Computed values

r2SCAN+rVV10 predicts that a (111) slab of cubic SrCl$_2$ has a VBM depth below vacuum of 7.6 eV. r2SCAN gives Y2O2(O2) in C2/m a formation energy of -3.2 eV per atom. r2SCAN gives BiKP2S6 in P2_1 a mass density of 3.33 g/cm³, a decomposition energy (negative if stable) of -17 meV atom⁻¹ and a cohesive energy of the solid of 3.39 eV per atom. r2SCANh predicts that Y$_{16}$CuZn$_7$S$_{32}$ in No. 215 has a V/N of 24 Å^3/atom. r2SCAN gives Hf$_5$Al$_3$ in No. 193 a mass density of 10.04 g/cm³, a decomposition energy (negative if stable) of 49 meV atom⁻¹, a cohesive energy of the solid of 5.66 eV per atom and a N(E$_F$) of 0.80 per eV per atom. r2SCAN+rVV10 gives Ge3As2Te6 in R-3m a V/N of 27 Å^3/atom. r2SCAN predicts that a (111) slab of Fe$_3$Sn$_7$ in No. 229 has a surface energy of 0.6 J/m². Experiment gives Lu2SiO5 (C2/c) an optical gap of 6.6 eV (8 K). HSE06 gives X1-Lu$_2$SiO$_5$ a calculated VBM–CBM gap of 6.4 eV.